1. L10 NiFe in P4/mmm: PET-OMat-S (machine-learned potential) (remark: not the ground state) volume per atom 11.2 Å^3/atom; vs lab value: volume = 11.49 Å³/atom (diffraction)
2. La2Ir3NiP4 in P-4m2, +2.4% shear strain between [110] and [001]: PBEsol DOS near EF (about ±0.2 eV) 0.568 states/eV per atom, E_strained − E_unstrained 2.772 meV atom⁻¹, τ_shear 2.235 GPa
3. Mo4Te7Se in Cm, -1.2% biaxial strain in the (100) plane: r2SCAN+rVV10 E_strained − E_unstrained 3.924 meV atom⁻¹, mean in-plane stress σ∥ (positive = tensile) -2.005 GPa
4. tetragonal BaAuPdGe2 in I-4m2, no. 119: r²SCAN crystal density 8.793 g cm⁻³, mean NN distance 2.786 Å, a-axis length 4.595 Å, c lattice constant 10.48 Å, mean distance d_avg of the 4 nearest atoms from the Pd site 2.612 Å
5. Ta3FePd in Cmme: r²SCAN magnetization M 0.37 μB per atom
6. orthorhombic Ag3CuRu2 in Amm2, no. 38, (001) in-plane biaxial strain of +0.75%: LDA DOS near EF (about ±0.2 eV) 1.379 states/eV per atom, highest spin magnetic moment among all atomic sites 0.001 μ_B
7. monoclinic Ag4Au4Al in Cm, no. 8, (001) in-plane biaxial strain of +2%: r²SCAN volume per atom 17.2 Å^3/atom
8. hexagonal NbRuCo in P63/mmc, no. 194: HSE12 frequency of the lowest Γ-point optical mode (negative values denote imaginary frequencies) 123.1 1/cm
9. monoclinic IrAu5 in C2/m, no. 12: PBEsol magnetization M 0.06 μB per atom
10. orthorhombic Mn2Fe5Co in Imm2, no. 44: PBEsol crystal density 9.365 g cm⁻³, mean NN distance 2.382 Å, a-axis length 2.435 Å, lattice constant b 15.45 Å, c lattice constant 4.223 Å, mean distance d_avg of the 12 nearest atoms from the Co site 2.415 Å
11. orthorhombic Hf4Fe4Co2Rh2AlIn3 in Fmm2, no. 42: PET-OMat-S (machine-learned potential) volume per atom 15.2 Å^3/atom
12. Ba2Zn2Se3S in P1: PBEsol volume per atom 33.4 Å^3/atom
13. Pt5AgSi in P4/mmm: HSE06 computed band-gap energy 0.00 eV
14. delafossite copper indium oxide in R-3m, no. 166, +3% [1-100]/[11-20] shear strain: r²SCAN E_strained − E_unstrained 2.093 meV atom⁻¹, τ_shear 1.635 GPa
15. orthorhombic SrCaIrPtSn4 in Amm2, no. 38, (001) in-plane biaxial strain of -0.5%: HISS computed band-gap energy 0.00 eV
16. Hf2In2C in R-3m, +3% biaxial strain in the (0001) plane, other dimensions held: r2SCAN+SOC DOS near EF (about ±0.2 eV) 0.332 states/eV per atom